With r²SCAN+rVV10, we obtain for Ge$_2$Se$_3$ (P2$_1$/c) a formation enthalpy of -0.23 eV/atom.
With a hydrogen-like model (on r²SCAN's band mass), we obtain for Ti on Ag's site in Ag3NSeO3 (R3c) (remark: a hydrogen-like estimate) a donor transition level below the conduction band minimum of 0.08 eV and a trap depth of the deepest defect level, relative to the nearest band edge of 0.08 eV.
With r²SCAN, against HSE06's band edges, we obtain for Na$_\text{Mg}$ in Mg$_3$CdS$_4$ (P$\bar{4}$3m) an acceptor level position above E$_v$ of 1.15 eV, a trap depth of the deepest defect level, relative to the nearest band edge of 1.15 eV, a defect PL peak position of 2.00 eV and a classical energy barrier to non-radiative capture at the defect of 1.63 eV.
With r²SCAN+rVV10, we obtain for TiSnS$_3$(001) surface (Pnma) an ionization energy of 5.37 eV.
Calculations on RhCu$_4$ (R$\bar{3}$m) with r2SCAN yield an incompressibility of 183 GPa.
Calculations on Hf$_2$CuGa$_3$ (R$\bar{3}$m) with r2SCAN yield an average formation energy E$_f$ for a vacancy set of 1.56 eV.
Calculations on Ba$_2$PtIn$_3$(20$\bar{1}$) surface (Cm) with r2SCAN (remark: on the first side of (20−1), C next to Ba and In, H to Pt) yield a DFT-r2SCAN energy of side-by-side CH$_4$ dissociation products of 0.11 eV.
With r2SCAN, we obtain for LaAuS$_2$ (Pnnm) a minimum site-exchange energy of two unlike atoms of 1.62 eV.
With r2SCAN, we obtain for Bi$_2$FeO$_6$ (P321) a ρ$_{calc}$ of 8.11 g/cm³ and a cohesive energy of 4.12 eV/atom.
Calculations on Rh$_2$Zn$_2$B (Cmcm) with r2SCAN yield an average volume per atom of 12.3 Å³/atom.
Calculations on Ga(SH)S(210) surface (Pna2$_1$) with band alignment in G0W0 (on r²SCAN's bands) yield a G₀W₀ ionization energy (IE) of the lowest-energy facet of 7.70 eV and a G0W0 electron affinity of 3.33 eV.
Calculations on Hf$_4$RuCu(331) surface (F$\bar{4}$3m) with r2SCAN yield an E$_{surf}$ of 2.10 J/m2.
Calculations on Ag$_8$V$_7$ReF$_{48}$ (R$\bar{3}$) with r2SCAN yield a formation enthalpy of -2.50 eV/atom.
Calculations on LaIr$_2$O$_6$ (P$\bar{3}$1m) with r2SCAN yield a ρ$_{calc}$ of 8.38 g/cm³, a signed distance to the hull of all other phases (positive above) of 56 meV per atom and a cohesive energy of 5.57 eV/atom.
With r²SCAN0, we obtain for anhydrite (CaSO$_4$) an average volume per atom of 12.5 Å³/atom. In experiments on CaSO4 (Cmcm), the volume is 12.71 Å³/atom (diffraction).
Calculations on Cu$_4$ZrS$_4$(100) surface (I$\bar{4}$2m) with r2SCAN yield an E$_{surf}$ of 0.28 J/m2.
Calculations on the (001) surface of Sn5Se7 (C2/m) with the study of adsorption in HSE06+D4 (starting from r²SCAN's structures) (remark: on one of two sides that nearly tie) yield a CO adsorption energy (HSE06+D4) of -0.32 eV.
With r²SCAN+rVV10, we obtain for HgSb2 (I4122) a total magnetic moment per atom of 0.00 Bohr magnetons per atom.
Calculations on In2S5 (C2/m) with r²SCAN+rVV10 yield an average volume per atom of 23.1 Å³/atom.
Calculations on V$_\text{O}^{0}$ in SrSn$_3$O$_4$ (P$\bar{6}$2c) with HSE06 yield a vacancy-induced change in total magnetic moment of 0.00 μB.
With r²SCAN+rVV10, we obtain for rutile ZnF$_2$ (nonmagnetic calculation) a ρ$_{calc}$ of 5.02 g/cm³ and a cohesive energy of 3.77 eV/atom. Experimentally, ZnF2 (P42/mnm) has a cohesive energy of 244.8 kcal/mol, or 3.539 eV per atom. Experimentally, ZnF2 (tetragonal, P42/mnm) has a density of 4.95 g/cm³.
With r2SCAN, we obtain for the (101) surface of La2Pd4Ga3 (Cmce) an E$_{surf}$ of 1.05 J/m2.
With r2SCAN, we obtain for V$_4$C$_3$H (R$\bar{3}$m) a total magnetic moment per atom of 0.00 Bohr magnetons per atom.
Calculations on Sr24Nb15O60(AsO4) (R3m) with r2SCAN yield an average volume per atom of 15.6 Å³/atom.